Computed values

Ag7Ga (Pmmm, #47) was studied in PBEsol, where its volume per atom equals 17 A^3/atom.
Within r²SCAN, Sc5IrIn4 (P4/mmm, #123) (under biaxial strain of -1% in the (001) plane) is found to have a volume per atom of 21 A^3/atom.
Sc3Y2Ga2N7 (R3m) (+1.2% biaxial strain in the (0001) plane) was studied in r²SCAN, where its average electron effective mass equals 0.41 m_0.
Ge5S2SeTe2 (I4mm, #107) was studied in LDA, where its E_f equals -0.2 eV/atom.
YbZn (Pm-3m) (on the lattice of YbPt) was studied in TPSS (remark: 4f levels left out), where its calculated VBM–CBM gap equals 0.0 eV.
Ba2TaGeO6 (P4/mmm) (on the lattice of Ba2TaSnO6) was studied in MACE-MPA-0 (machine-learned potential), where its elastic tensor component C44 equals 65.01 GPa, its Poisson's ratio (Hill) equals 0.253, its longitudinal wave velocity of the polycrystalline aggregate equals 5.083 km/s, its aggregate shear-wave velocity VS equals 2.921 km/s and its θD^el equals 391.3 K.
Within optB88-vdW, Ru3Si2B2 (Cmmm, #65) is found to have a density of states within about 0.2 eV of the Fermi energy of 0.288 states/eV per atom.
Ta6AlGa (P-4m2) was studied in r²SCAN, where its calculated VBM–CBM gap equals 0.0 eV.
ZrS2I2 (P-1, #2) was studied in HSE06+D3, where its volume per atom equals 32 A^3/atom.
lanthanum oxyorthosilicate (C2/c, #15) was studied in r2SCAN+SOC, where its directionally averaged hole effective mass (harmonic mean) equals 2.172 m_0.
Pd4Cu3Ga (Cmmm) (Cmmm order with 42% unlike pairs) was studied in rMS-RPBEl (remark: doubtful: it includes the strain energy of another functional's geometry), where its energy relative to the I4/mmm ordering equals 5.133 meV atom⁻¹.
Within HSE06, Nb2CoAl3 (R-3m, #166) is found to have an elastic tensor component C33 of 318.1 GPa, an elastic tensor component C44 of 112.8 GPa, a Poisson's ratio (Hill) of 0.244, a longitudinal wave velocity of the polycrystalline aggregate of 7.203 km/s, an aggregate shear-wave velocity VS of 4.189 km/s and a θD^el of 566.4 K.
Within MS-B86bl, MnCuGa2 (P4/mmm, #123) (remark: doubtful: it includes the strain energy of another functional's geometry) is found to have an E_f of -0.1 eV/atom.
TaCu3Al2 (P6_3/mmc, #194) was studied in HSE06, where its E_f equals -0.1 eV/atom.
Ba2CaAu (Pmmn) was studied in LAK, where its density of states within about 0.2 eV of the Fermi energy equals 1.149 states/eV per atom.
Within HSE06, Ti2Mn2Ir2GaSi (C222, #21) (moments aligned in the same direction) is found to have a calculated VBM–CBM gap of 0.0 eV.
NiPd3 (Cmmm, #65) was studied in PET-OMat-S (machine-learned potential) (remark: without LO-TO splitting), where its ω_max(Γ) equals 249 cm-1.
Ta7Cu6 (R-3m, #166) (under biaxial strain of +1% in the (0001) plane) was studied in PBEsol, where its density of states within about 0.4 eV of the Fermi energy equals 0.776 states/eV per atom, its strain energy equals 3.113 meV atom⁻¹ and its average in-plane normal stress (+ tensile, − compressive) equals 3.594 GPa.
Within HSE06+D3(BJ), C4H5N3O5 (P-1, #2) is found to have a calculated VBM–CBM gap of 3.7 eV.
LuNiC2 (P4/nmm, #129) (at the lattice parameters of ScNiC2) was studied in PET-OMat-S (machine-learned potential), where its elastic tensor component C44 equals 90.89 GPa, its Poisson's ratio (Hill) equals 0.296, its longitudinal wave velocity of the polycrystalline aggregate equals 6.219 km/s, its aggregate shear-wave velocity VS equals 3.349 km/s and its θD^el equals 512.1 K. When unstrained LuNiC2 (monoclinic CDW superstructure, Cm) is measured, the Debye temperature is 500 K (single crystal, calorimetric, low temperature specific heat).
Within HSE06, CdIn7 (Fm-3m, #225) is found to have a volume per atom of 26 A^3/atom.
Within PBEsol, K2FeSe2O6 (R-3m) is found to have an E_f of -1.2 eV/atom.
Within HSE06, InAl2GaAs2Bi2 (Cm, #8) (at the lattice parameters of InAl2GaAs2Sb2) is found to have an absorption edge at α = 10 μm⁻¹ of 2.050 eV, an optical reflectivity at a wavelength of 589 nm of 37.72 %, a n(589 nm) of 4.113, an optical constant k at λ = 589 nm of 0.523, a n(193 nm) of 1.190 and an optical constant k at λ = 193 nm of 2.561.
Within PET-OMat-S (machine-learned potential), Zr2AgNi3In2 (P-4m2, #115) (+3% axial strain in the [001] direction) is found to have a volume per atom of 17 A^3/atom.
Within HISS, triclinic magnesium pyrovanadate is found to have a calculated Eg (direct) of 5.413 eV and a directionally averaged hole effective mass (harmonic mean) of 2.988 m_0.
Within BEEF-vdW, Mg2Ga2S5 (P-3m1) (+2% biaxial strain in the (0001) plane) is found to have a volume per atom of 22 A^3/atom.
Within r2SCAN-L, Cd3In (Pm-3m, #221) is found to have a density of states within about 0.2 eV of the Fermi energy of 0.357 states/eV per atom and a mean Fermi velocity ⟨vF⟩ of 13.86 10⁵ m/s.
Within PBEsol, NbCoCu4 (F-43m, #216) (under biaxial strain of +3% in the (001) plane) is found to have a volume per atom of 13 A^3/atom.
Within WC, HfMnSb (P4/nmm, #129) (remark: doubtful: it includes the strain energy of another functional's geometry) is found to have an E_f of -0.3 eV/atom.
Within PET-MAD-S 1.6 (machine-learned potential), Nb2Co3Al3 (P4mm, #99) (uniaxially strained by +2.25% along [110], zero transverse strain) is found to have a strain energy of 6.607 meV atom⁻¹ and a stress along the uniaxial loading direction (positive for tension) of 6.702 GPa.
iron disilicide (Fm-3m, #225) (under biaxial strain of +1% in the (111) plane) was studied in MS-B86bl, where its volume per atom equals 13 A^3/atom. Measurements on unstrained FeSi2 (P4/mmm) find a volume of 12.88 Å³/atom (diffraction).
cadmium orthogermanate (Pbam, #55) (at the lattice parameters of Cd2SnO4) was studied in HSE06, where its calculated VBM–CBM gap equals 1.6 eV. Measurements on unstrained Cd2GeO4 (Pnma) find a band gap of 3.15 eV (powder, photoelectrolysis spectra).